MoNiAu2 (space group P4mm) | MS-B86bl (remark: doubtful: it includes the strain energy of another functional's geometry) | formation energy from the elements: 0.04 eV/atom
Hf4RhPd (space group P4/mmm) | DFT-PBEsol | formation energy from the elements: -0.56 eV/atom
trigonal Pt2S3Te (space group P3m1) | DFT-r2SCAN | density of states within about 0.2 eV of the Fermi energy: 0.129 states/eV per atom
tetragonal MgS3Sn2 (space group I4/mmm) | DFT (LDA) | computed Eg: 0.20 eV
tetragonal Cu3HgTi4 (space group I4/mmm) | MACE-MPA-0 (machine-learned potential) | bulk modulus B0: 114 GPa
trigonal HgSTe3Zn3 (space group P3m1) | DFT (LDA) | volume per atom: 27.0 Å³/atom
rhombohedral CNNbZr (space group R3m), lattice parameters set to VZrCN values | DFT-PBEsol (remark: without LO-TO splitting) | highest Γ-point phonon frequency: 712 cm-1
tetragonal MgSe5Zn4 (space group I-4) | optB88-vdW (remark: doubtful: it includes the strain energy of another functional's geometry) | formation energy from the elements: -0.83 eV/atom
orthorhombic AgCu2PS4 (space group Pmn2_1), -1.6% (001) biaxial strain | DFT-HSE06 | computed min. direct gap: 2.662 eV
cubic Cu2SnZr (space group Fm-3m) | DFT-HSE06 | formation energy from the elements: -0.21 eV/atom
tetragonal GaHfMoZr (space group P4mm) | DFT-PBEsol | ρ(300 K): 25.8 uOhm cm
wurtzite gallium(III) nitride (space group P6_3mc) | HISS | computed Eg: 4.23 eV; vs experiment: band gap = 3.4 eV (wurtzite, at Γ)
MnAlF5 (space group Immm), +2.4% biaxial strain in the (100) plane | DFT-r2SCAN | computed Eg: 3.94 eV
tetragonal GeMg4Mn4Si3 (space group I4mm) | DFT-HSE06 (remark: not the ground state) | density of states within about 0.4 eV of the Fermi energy: 0.281 states/eV per atom | spin polarization ratio near the Fermi energy: -17.43 % | highest spin magnetic moment among all atomic sites: 4.162 μB
Sr3AsP (space group Pmmn) | DFT-PBEsol | computed Eg: 0.83 eV
NaCdAs (space group F-43m) | LC-ωPBE | computed min. direct gap: 4.478 eV
Mg5CdTe6 (space group P31m) | DFT-r2SCAN | ⟨ε∞⟩: 5.270 | directionally averaged long-wavelength refractive index: 2.296 | birefringence Δn (ne − no): 0.019
orthorhombic CaHf2O6Sr (space group Imm2) | DFT-r2SCAN | lowest zone-centre optic mode frequency (negative when imaginary): 39.28 cm-1 | ⟨ε∞⟩: 4.078 | directionally averaged long-wavelength refractive index: 2.019
tetragonal AgBaSi6 (space group P4/mmm) | DFT-PBEsol | volume per atom: 19.1 Å³/atom
tetragonal Au2Y (space group I4/mmm) | r2SCAN+rVV10 | volume per atom: 20.6 Å³/atom
InSb (space group P21/m) | DFT (LDA) (remark: doubtful) | density of states within about 0.2 eV of the Fermi energy: 0.420 states/eV per atom
rhombohedral Pb3S3Se2Sn2 (space group R3m) | DFT (LDA) | volume per atom: 25.3 Å³/atom
CaSb2SnO6 (space group R3) | MACE-MPA-0 (machine-learned potential) | GH: 18.92 GPa | Young's modulus E in the Hill approximation: 49.36 GPa | elastic stiffness coefficient c11: 103.7 GPa | elastic stiffness coefficient c12: 54.37 GPa | elastic stiffness coefficient c13: 11.38 GPa | elastic stiffness coefficient c33: 54.67 GPa
delafossite CoO2Pd (space group R-3m) | DFT-r2SCAN (remark: without LO-TO splitting) | highest Γ-point phonon frequency: 714 cm-1; vs experiment: highest zone-centre phonon = 730 cm⁻¹ (delafossite, single crystal)
trigonal Se3TeW2 (space group P3m1), -3% (0001) biaxial strain | rVV10 (remark: without LO-TO splitting) | highest Γ-point phonon frequency: 292 cm-1
rhombohedral sodium metagallate (NaGaO2) (space group R-3m), +3% (0001) biaxial strain | r2SCAN+rVV10 | energy difference ΔE with respect to the unstrained lattice: 20.55 meV per atom | mean in-plane normal stress in the tension-positive convention: 10.34 GPa
cubic Ba2GaO6V (space group Fm-3m) | DFT-r2SCAN | bulk modulus B0: 172 GPa
cubic In2IrRh (space group Fm-3m) | PBEsol+SOC | volume per atom: 16.4 Å³/atom
full-Heusler AuBa2Sb, +1.5% (001) biaxial strain | DFT (LDA) | energy difference ΔE with respect to the unstrained lattice: 3.348 meV per atom | mean in-plane normal stress in the tension-positive convention: 1.169 GPa
orthorhombic Ag2NbTa2W (space group Cmmm) | LDA+SOC | density of states within about 0.2 eV of the Fermi energy: 0.609 states/eV per atom
trigonal BaNa2O2 (space group P-3m1) | DFT-HSE06 | computed min. direct gap: 4.377 eV
orthorhombic AuPd3W2 (space group Pmm2), +2.4% strain along [001], no Poisson relaxation | DFT (LDA) | density of states within about 0.2 eV of the Fermi energy: 0.561 states/eV per atom